First-principles data

Task: estimate the DFT (r2SCAN) result for Y2Os2CGe2 (C2/m).
Answer: d_avg (Os site to first-shell neighbours) 1.882 Å

Task: estimate the BEEF-vdW result for LiMnBiO (Pmma).
Answer: cell volume per atom 18.0 Å³/atom

Q: What does DFT (r2SCAN) give for C23H25NO4 (P-1, no. 2)?
A: The calculated band gap is 2.05 eV.

Task: estimate the PET-OMat-S (machine-learned potential) result for HfPdAu (I4mm, no. 107).
Answer: lowest zone-centre optic mode frequency (negative when imaginary) 113.2 1/cm

Q: What does vdW-DF-cx give for CaPdP (P6_3/mmc, no. 194)?
A: The DOS within ~0.2 eV of E_F is 0.682 states/eV per atom.

Task: estimate the rSCAN result for SnSi4C (Imm2, no. 44) (-2.4% isotropic strain within the (001) plane).
Answer: DOS within ~0.2 eV of E_F 0.201 states/eV per atom

Q: What does r²SCAN+SOC give for cubic perovskite TlNiF3 (Pm-3m) (remark: not the ground state)?
A: The maximum site-projected spin moment is 1.803 Bohr magnetons and the largest orbital moment magnitude on any atom is 0.089 Bohr magnetons.

Q: What does PBE0 give for NaLiWO4 (I-4, no. 82)?
A: The cell volume per atom is 16.4 Å³/atom.

Q: What does LDA+U give for Na2ZrF6 (P-31m, no. 162) (remark: doubtful)?
A: The hole effective mass (harmonic mean over directions) is 8.267 mₑ.

Q: What does DFT (r2SCAN) give for KNa2Bi (Pmmn)?
A: The electron effective mass is 0.06 mₑ.

Q: What does r²SCAN+SOC give for PtAu4Cu3 (Pmmm, no. 47)?
A: The DOS within ~0.2 eV of E_F is 0.319 states/eV per atom.

Task: estimate the MVS result for Cd2Hg2SSe3 (P3m1, no. 156).
Answer: calculated direct gap E_g,dir 1.090 eV

Task: estimate the r²SCAN+D3(BJ) result for CO2 (Cmce, no. 64) (at 0.5 GPa).
Answer: K_0 13 GPa
When CO2 (Pa-3) at ambient pressure is measured, the bulk modulus is 8 GPa (from measured speeds of sound).

Task: estimate the PET-MAD-S 1.6 (machine-learned potential) result for PbGe2SSe2 (P3m1, no. 156).
Answer: ΔE_f -0.31 eV atom⁻¹

Task: estimate the OFR2 result for Ta5Nb5Mn2 (Pmm2) (Pmm2 order with 34% unlike pairs) (remark: doubtful: it includes the strain energy of another functional's geometry).
Answer: total energy with respect to the Pmmm-ordered phase -2.903 meV per atom

Task: estimate the DFT-PBEsol result for MgZn3S3Te (P3m1) (+4.5% shear strain between [0001] and [1-100]).
Answer: electron effective mass 0.16 mₑ

Task: estimate the DFT (r2SCAN) result for TaV3Co4Ge4 (Pm, no. 6).
Answer: density ρ 9.229 g/cc, mean distance to the closest neighbouring atom 2.385 Å, length of lattice vector a 6.095 Å, unit cell dimension b 3.652 Å, cell length c 6.952 Å and angle β between the conventional lattice vectors a and c 90.25 deg

Q: What does DFT (LDA) give for TiVGe (I4/mmm)?
A: The DOS within ~0.2 eV of E_F is 0.580 states/eV per atom.

Task: estimate the DFT (r2SCAN) result for Ti3Sn (Pm-3m) (+2.4% biaxial strain in the (110) plane).
Answer: cell volume per atom 18.5 Å³/atom

Task: estimate the r²SCAN+D3(BJ)-ATM result for C4O2S4 (P21/c) (at 1.5 GPa).
Answer: hole effective mass (harmonic mean over directions) 2.565 mₑ

Q: What does DFT-PBEsol give for NaBaOH (P4/nmm)?
A: The calculated direct gap E_g,dir is 1.916 eV.

Q: What does DFT (r2SCAN) give for SiTe2 (Pa-3, no. 205) (-1.6% strain applied along the [111] axis)?
A: The length of lattice vector a is 6.783 Å, the density ρ is 6.030 g/cc, the mean distance to the closest neighbouring atom is 2.773 Å, the smallest first-neighbour distance of tellurium is 2.766 Å, the largest Te–ligand distance in the first coordination shell is 3.366 Å and the mean transverse strain ε_trans is 0.532 %.
As measured, unstrained SiTe2 (CdI2 type, P-3m1) has a density of 4.39 g/cm³ (pycnometry).

Q: What does r²SCAN+SOC give for Au7Al3 (C2/m, no. 12)?
A: The DOS within ~0.2 eV of E_F is 0.230 states/eV per atom.

Task: estimate the DFT-PBEsol result for Y2MgAl (P4/mmm, no. 123).
Answer: DOS within ~0.2 eV of E_F 0.681 states/eV per atom, ⟨v_F⟩ 2.933 10⁵ m/s, Hill shear modulus 32.68 GPa, E_VRH 81.84 GPa, elastic stiffness c11 76.51 GPa and elastic stiffness c12 43.31 GPa

Q: What does SG4 give for γ-TiAl (P4/mmm)?
A: The K_0 is 120 GPa.
When TiAl (γ, P4/mmm) is measured, the bulk modulus is 111 GPa.

Task: estimate the rVV10 result for Nb2Hf2S7Te (Pm).
Answer: ΔE_f -1.18 eV atom⁻¹

Q: What does rev-vdW-DF2 give for As4SO7 (P-1, no. 2)?
A: The cell volume per atom is 16.1 Å³/atom.

Q: What does MS0 give for LiNbRhIn (F-43m, no. 216)?
A: The electron effective mass is 0.34 mₑ.

Task: estimate the DFT-PBEsol result for Ni2Si (Pnma, no. 62) (-2.25% isotropic strain within the (100) plane).
Answer: DOS within ~0.4 eV of E_F 0.377 states/eV per atom, strain energy per atom 11.03 meV per atom and mean in-plane stress σ_∥ (positive = tensile) -7.466 GPa

Task: estimate the hybrid DFT (HSE06) result for ZrNb2Al4 (I4/mmm, no. 139).
Answer: calculated band gap 0.00 eV

Task: estimate the DFT (r2SCAN) result for Sr2NiO3Br (P4/nmm, no. 129) (fixed Sr2NiO3Cl cell).
Answer: shear sound speed (polycrystalline) 3.011 km/s and Debye temperature from elastic wave velocities 401.6 K

Task: estimate the DFT-PBEsol result for ScCsTe2O8 (P-3m1, no. 164).
Answer: cell volume per atom 20.3 Å³/atom